First-principles data

Calculations on GaAlAsSb (P3m1) with GGA-PBE yield an average volume per atom of 26.8 Å3/atom.

Calculations on hexagonal InCuSc$_{2}$O$_{4}$ (P$\bar{6}$m2, #187) (on the lattice of InCuGa2O4) with DFT-LDA yield a computed E$_{g}$ of 0.00 eV.

Calculations on trigonal GeSi$_{2}$ (P3m1, #156) (-2.4% biaxial strain in the (11-20) plane, other dimensions held) with GGA-PBEsol (remark: without LO-TO splitting) yield a top zone-centre optical mode of 513 1/cm.

Calculations on Hf2SnGeO8 (Immm) (-2.4% biaxial strain in the (001) plane) with GGA-PBE yield a cell length a of 6.161 Å, a lattice parameter b of 6.574 Å, a unit cell dimension c of 6.832 Å, a density of 8.116 g/cm^3, a mean nearest-neighbour (NN) spacing of 1.959 Å and a minimum distance from Sn to its nearest neighbors of 1.987 Å.

Calculations on SiCO4 (Cmmm) with PBEsol+D3(BJ)-ATM yield an electron effective mass m* of 0.46 m0.

With MACE-MPA-0 (machine-learned potential), we obtain for orthorhombic PbZrO$_{3}$ (Amm2, #38) a ΔE$_{f}$ of -2.59 eV per atom.

In experiments on unstrained LiBO2 (P21/c), the volume is 9.26 Å³/atom (diffraction). Calculations on monoclinic LiBO$_{2}$ (P2$_{1}$/c, #14) (-1.5% uniaxial strain along [001]) with CHGNet 0.3.0 (machine-learned potential) (remark: doubtful: it relaxed to a cell whose proportions differ from the given one's by over 8%) yield an average volume per atom of 9.8 Å3/atom.

Calculations on tetragonal CaCoNiP$_{2}$ (I$\bar{4}$m2, #119) with AM05 yield a density of states within about 0.2 eV of the Fermi energy of 0.752 states/eV per atom, a spin polarisation near the Fermi level of -22.24 % and a highest spin moment of any atom of 0.389 μB.